WMo3Cu2Al10 in Cmmm, neutral Al vacancy (next to 6 Al, 2 Cu, 3 Mo and 1 W), 32-atom cell, from the pure elements; HSE (remark: doubtful: it includes the strain energy of another functional's geometry); defect formation enthalpy ΔHf 3.63 eV
TaSi₂ in P3₂12, Mn on the Ta site (MnTa), 1 in 9; r²SCAN; D(E) averaged from about 0.4 eV below to about 0.4 eV above EF 0.286 states/eV per atom
NbAu₂Ag in R3m; MACE-MPA-0 (machine-learned potential) (remark: without LO-TO splitting); ω_max(Γ) 178 cm^-1
In₂Ga₃Al₃P₈ in Pm, Si on the Al site (SiAl) (site 2 of 3), 1 in 6; HSE (remark: doubtful: a missing or small moment may come from starting with too little spin, or none); calculated largest Eg near the Fermi energy 1.409 eV; total magnetic moment per cell 0.000 μ_B; maximum site-projected spin moment 0.000 μ_B
FeCoPtNi in R3m, (112̄0) face, 5.2 Å film; HSE (remark: doubtful: the run may have ended in a false, metastable or unconverged electronic or spin state); net magnetization 1.63 Bohr magnetons per atom
Cs₂PdI₂Br₄ in I4/mmm, neutral I-on-Pd antisite defect, 36-atom cell; PBEsol+DMFT; largest local d moment surviving at long times in the paramagnet 0.186 μ_B; largest equal-time local magnetic moment of any d shell 0.907 μ_B
Nb₂IrPdSi₂ in Pmc2₁, (010) face, 7.3 Å film; MACE-MPA-0 (machine-learned potential); surface energy per unit area 2.31 J m⁻²
DyRuAsO in P4/nmm, (100) face, 4.0 Å film; GGA-PBEsol; surface energy per unit area 1.49 J m⁻²
Mg3Ge2 in P43212, Si substituting for Ge, 1 in 16; GGA-PBEsol; substitutional energy 0.30 eV
SiSSe in C2/m, As substituting for S, 6.25% As; HSE06+D3; cell parameter a 11.74 Å; b-axis length 5.704 Å; c lattice constant 5.690 Å; avg. dopant–NN distance (2 neighbors) 2.345 Å; lattice volume change on a per-atom basis 0.144 %
Ni₃Cu in P4/mmm; GGA-PBEsol; calculated energy gap 0.00 eV
ZrIrAs in Imm2, (100) face, 6.2 Å film; mBEEF; work function φ 4.33 eV
Y5Ir4Ni in P4/mmm; BLYP; calculated energy gap 0.00 eV
LiO in Pnma, (001) face, 12.3 Å film; HISS; calculated energy gap 4.77 eV; vs experimental value: bulk LiO (P63/mmc): optical gap 3.0 eV (powder, 295 K, UV/Vis diffuse reflectance)
PtPd₄Ni₄ in I4/mmm; PET-OMat-S (machine-learned potential); formation energy 0.00 eV per atom
Zn4SSePoTe in I-4; GGA-PBEsol; vL (polycrystal) 3.895 km/s; transverse sound velocity vt of the polycrystalline aggregate 2.050 km/s; ΘD (elastic) 233.8 K
Nb₅Se₂ in I4/mmm; PET-MAD-S 1.6 (machine-learned potential) (remark: doubtful: it includes the strain energy of another functional's geometry); formation energy -0.52 eV per atom
Hf₂AlN in R3̄m, neutral vacant Hf site (VHf), 28-atom cell; optB86b-vdW; D(E) averaged from about 0.4 eV below to about 0.4 eV above EF 0.341 states/eV per atom
TiWMn₄ in F4̄3m, Mg on the Ti site (MgTi), 1 in 4; HSE; D(E) averaged from about 0.4 eV below to about 0.4 eV above EF 0.796 states/eV per atom
rock salt GdBi, (001) face, 12.6 Å film; r²SCAN (remark: doubtful); D(E) averaged from about 0.2 eV below to about 0.2 eV above EF 0.094 states/eV per atom; spin polarization around the Fermi energy 61.62 %
Hf₄Ti₂CN₅ in P1, neutral C-on-N antisite defect (CN) (site 3 of 5), 24-atom cell; HSE; D(E) averaged from about 0.4 eV below to about 0.4 eV above EF 0.246 states/eV per atom
Cr₃Al₄ in I4/mmm, (100) face, 7.5 Å film; GGA-PBEsol (remark: doubtful); surface energy per unit area 2.40 J m⁻²
SrBe₂PAs in I4mm; GGA-PBEsol; directionally averaged hole effective mass (harmonic mean) 0.171 m_0; polycrystalline shear modulus in the Voigt-Reuss-Hill approximation 37.26 GPa; modulus of elasticity (Hill average) 95.07 GPa; elastic constant C11 172.8 GPa; elastic constant C12 11.85 GPa
Ti₄Nb₃ in I4/mmm, (001) face, 11.1 Å film; HSEsol; calculated energy gap 0.00 eV